First-principles data

## Hf2MoN6Zr3 (space group #157), neutral antisite molybdenum on the hafnium sublattice, 36-atom supercell
HSE06 results
density of states within about 0.4 eV of the Fermi level: 0.265 states/eV per atom

## BrCl5Cs2Ge (space group #107)
PBEsol results
shear modulus (Hill average): 6.14 GPa
Young's modulus (Hill average): 15.57 GPa
elastic constant C11: 20.76 GPa
elastic constant C12: 5.45 GPa
elastic constant C13: 7.94 GPa

## V5MoMn4 (space group P4/mmm), (101) surface, 11.3 Å film
OFR2 results
density of states within about 0.2 eV of the Fermi level: 0.768 states/eV per atom

## BiGaO4 (space group #65)
MACE-MPA-0 (machine-learned potential) results
lowest optical phonon at the zone centre (negative if imaginary): 116.2 cm⁻¹

## Co2CuZr2 (space group #127)
HSE12s results
calculated band gap: 0.00 eV

## CaGeZn (space group #194), substitutional aluminum on the zinc site, 1 out of 8
r2SCAN results
lattice constant a: 4.240 Å
lattice constant c: 8.424 Å
mean distance from the doped site to its 3 nearest neighbours: 2.465 Å
change in volume per atom: 1.116 %

## Hf2PdSi2 (space group #12), substitutional arsenic on the silicon site (next to 5 Hf, 3 Pd and 1 Si), 1 out of 12
PBEsol results
substitution energy: 0.60 eV

## AlRh2Ta (space group #139), neutral antisite aluminum on the rhodium sublattice, 32-atom supercell
TASK results
density of states within about 0.4 eV of the Fermi level: 0.471 states/eV per atom

## ScInO3 (space group R3), Ge substituting for In (site 1 of 2), 1 in 8
r2SCAN results
calculated widest gap near the Fermi level: 3.158 eV
calculated gap between filled and empty levels: 0.000 eV

## Sn2As2Se5 (space group P-3m1)
GAM results
calculated widest gap near the Fermi level: 0.234 eV
calculated gap between filled and empty levels: 0.234 eV

## AlIn2N2Sb (space group #8)
PBEsol results
volume: 18.5 Å³ per atom

## InGa4Te7 (space group Pmn21)
r2SCAN results
lattice constant a: 17.30 Å
lattice constant b: 7.023 Å
lattice constant c: 6.894 Å

## Fe2RhNi9 (space group P4/mmm), neutral Ni vacancy (site 1 of 4), 48-atom cell
r2SCAN results
density of states within about 0.4 eV of the Fermi level: 0.809 states/eV per atom
spin polarisation near the Fermi level: -62.66 %
net spin moment of the cell: 54.21 μB
largest spin moment on one atom: 3.134 μB

## InPt2Pu2(100) surface (space group #127), 7.6 Å thin film
r2SCAN results
remark: not the ground state
density of states within about 0.2 eV of the Fermi level: 1.157 states/eV per atom
spin polarisation near the Fermi level: 58.80 %
largest spin moment on one atom: 5.402 μB

## linzhiite (FeSi2), substitutional molybdenum on the silicon site, 1 out of 16
HSE06 results
density of states within about 0.4 eV of the Fermi level: 0.215 states/eV per atom

## Fe8Hf3V (space group #160), neutral hafnium vacancy (next to 12 Fe, 1 Hf and 3 V), 36-atom simulation cell, with respect to the elemental phases
r2SCAN results
remark: doubtful
formation energy: 3.49 eV

## CrV4(10-11) surface (space group #166), 3.4 Å thin film
LDA results
remark: doubtful: it includes the strain energy of another functional's geometry
surface energy: 3.19 J/m²

## ScSe (space group P-6m2), (11-20) surface, 12.6 Å film
r2SCAN results
mean distance to the nearest neighbour: 2.691 Å
distance between the film's outermost nuclei: 11.32 Å
shortest distance between two atoms: 2.620 Å

## ordered W0.8Mo0.2 (space group #87), neutral antisite tungsten on the molybdenum sublattice, 25-atom cell, W-rich growth conditions
HSE06 results
remark: doubtful: it includes the strain energy of another functional's geometry
formation energy: 0.03 eV

## alpha-Cu3V2O8 (space group P-1), Mn substituting for Cu (4-fold site), 1 in 6
HSE12s results
calculated widest gap near the Fermi level: 2.781 eV
calculated gap between filled and empty levels: 1.078 eV
net spin moment of the cell: 10 μB
largest spin moment on one atom: 4.005 μB
experiment: undoped Cu3V2O8 (P-1): band gap = 2.18 eV (powder, diffuse reflectance)

## AlMnSi (space group #107)
rVV10 results
elastic constant C33: 281.4 GPa
elastic constant C44: 184.2 GPa
Poisson's ratio (Hill average): 0.182
longitudinal speed of sound in a polycrystal: 8.415 km/s
transverse speed of sound in a polycrystal: 5.247 km/s
elastic Debye temperature: 746.7 K

## SrPdZnGe2 (space group I-4m2), Pt substituting for Pd, 1 in 5
rVV10 results
density of states within about 0.4 eV of the Fermi level: 0.344 states/eV per atom

## La4Sr(101) surface (space group #139), 11.0 Å thin film
r2SCAN+D3(BJ)+SOC results
remark: doubtful: it includes the strain energy of another functional's geometry
surface energy: 0.84 J/m²

## CaSr2(110) surface (space group #139), 14.5 Å thin film
PBEsol results
surface energy: 0.42 J/m²

## ZrAuGa (space group F-43m), (110) surface, 8.8 Å film
PBEsol results
calculated band gap: 0.00 eV

## Al3Zn(010) surface (space group #12), 4.2 Å thin film
LDA results
remark: doubtful: it includes the strain energy of another functional's geometry
surface energy: 1.14 J/m²

## V2CS2 (space group P-3m1), sheet, 3 layers
r2SCAN results
work function: 5.60 eV

## Co3Ga2Mn(010) surface (space group #65), 11.9 Å thin film
r2SCAN results
density of states within about 0.2 eV of the Fermi level: 0.526 states/eV per atom
spin polarisation near the Fermi level: -1.44 %
largest spin moment on one atom: 3.257 μB

## C2N2NbTa3 (space group #156), neutral nitrogen vacancy (next to 4 Ta), 32-atom supercell
r2SCAN results
mean outward shift of the defect site's first shell of neighbours: -0.073 Å
largest shift of a host atom: 0.276 Å

## C2Ge5SiSn2 (space group #8)
BLYP results
density of states within about 0.4 eV of the Fermi level: 0.127 states/eV per atom

## PtTe(101) surface (space group #131), 13.6 Å thin film
mBEEF results
remark: doubtful: it includes the strain energy of another functional's geometry
surface energy: 0.55 J/m²

## CoWP2 (space group P63/mmc), Cu substituting for Co, 1 in 8
r2SCAN-L results
density of states within about 0.4 eV of the Fermi level: 0.378 states/eV per atom